Calculated properties

MACE-MPA-0 (machine-learned potential) gives Cu₂ScAl₃O₈ (R3̄m, no. 166) a lowest optical-branch frequency at the BZ center (negative for an imaginary mode) of 138.5 cm-1.

PBE gives NbSiC2 (P3m1) a V/N of 12.4 Å³/atom.

LDA gives a sheet of SnGeBi4Te8 (remark: doubtful) an electron affinity (EA) of 5.05 eV.

WC gives a 2D sheet of germanium monosulfide an electron affinity (EA) of 3.32 eV.

PBEsol gives VWN₂ (Amm2, no. 38) (ε_[001] = -1.5%, uniaxial) a V/N of 9.2 Å³/atom.

PBE+D3(BJ) predicts that ZrSSe (P6̄m2, no. 187) has a lowest optical-branch frequency at the BZ center (negative for an imaginary mode) of 24.31 cm-1.

PBE predicts that Hf2ZrNbO8 (Pmm2) (+2% biaxial strain in the (001) plane) (remark: doubtful: the average over energy may be far from the value at the Fermi level itself, and can even change the other way) has an electronic density of states near the Fermi level (within about 0.4 eV) of 0.253 states/eV per atom.

r2SCAN predicts that ScGaAl₂Sb₄ (P4/mmm, no. 123) has a formation enthalpy of -0.18 eV atom⁻¹.

rigid-ion Morse (force field) gives ScAl3O6 (Cm) (-0.5% biaxial strain in the (100) plane) a V/N of 9.7 Å³/atom.

MACE-MPA-0+D3(BJ) (machine-learned potential) predicts that gold(I) iodide (P4₂/ncm, no. 138) (remark: without LO-TO splitting) has a top zone-centre optical mode of 200 cm-1.

PBE+D3(BJ) gives CuAu-ordered InGaP2 (P-4m2) a V/N of 22.8 Å³/atom.

PBEsol gives ordered Zr₀.₅Hf₀.₅Si (Pmmn, no. 59) a V/N of 17.4 Å³/atom.

PBE gives vanadium diboride (P6₃/mmc, no. 194) a mass density of 4.782 g/cm3, a mean nearest-neighbor separation of 1.878 angstrom, a unit-cell edge length a of 2.942 angstrom, a lattice constant c of 13.45 angstrom and an average V-site bond length (10 nearest neighbors) of 2.270 angstrom. Measurements on VB2 (P6/mmm) find a density of 5.062 g/cm³ (X-ray density).

WC gives Hf₅P₅O₂ (C2/m, no. 12) an electronic density of states near the Fermi level (within about 0.4 eV) of 0.208 states/eV per atom.

SevenNet-0 (machine-learned potential) gives WV₃Si₂Ge₂ (Pm, no. 6) (remark: doubtful: it relaxed to a cell whose proportions differ from the given one's by over 8%) a V/N of 14.6 Å³/atom.

PBE gives CdHgBe3Se5 (Imm2) (+2.4% uniaxial strain along [100]) a V/N of 22.1 Å³/atom.

SevenNet-0 (machine-learned potential) gives La3Ru4Fe4B6 (Fmm2) a formation enthalpy of -0.42 eV atom⁻¹.

GW (G0W0@LDA) predicts that 1T-HfS2 (P-3m1) (-0.8% biaxial strain in the (0001) plane) has a computed direct band gap of 2.799 eV.

PBE gives CdZnSn₂Sb₄ (Aem2, no. 39) a V/N of 34.5 Å³/atom.

PBEsol predicts that tetragonal hafnium oxide (remark: doubtful) has a V/N of 10.9 Å³/atom. In experiments on HfO2 (P21/c), the volume is 11.53 Å³/atom (diffraction).

PET-OMAD-S (machine-learned potential) gives K₂Sr₃La₂O₇ (Immm, no. 71) (ε_[100] = +1.2%, uniaxial) an E(ε) − E(0) of 1.154 meV per atom and a σ (uniaxial, tension positive) of 1.540 GPa.

PBE+D3(BJ) gives PbZnSiS₄ (R3m, no. 160) (under an applied pressure of 6 GPa) a V/N of 19.4 Å³/atom.

r²SCAN+rVV10 predicts that 1T-HfSe2 (P-3m1) has a computed direct band gap of 1.781 eV. In experiments on it, the smallest direct gap is 2.02 eV (1T, reflectivity).

PBEsol gives Ti₅CN₄ (C2/m, no. 12) (under biaxial strain of -3% in the (001) plane) a unit-cell edge length a of 9.612 angstrom, a cell length b of 2.896 angstrom, a lattice constant c of 7.390 angstrom, a mass density of 5.666 g/cm3, a mean nearest-neighbor separation of 2.059 angstrom and a minimum first-shell coordination distance d_min of Ti of 2.057 angstrom.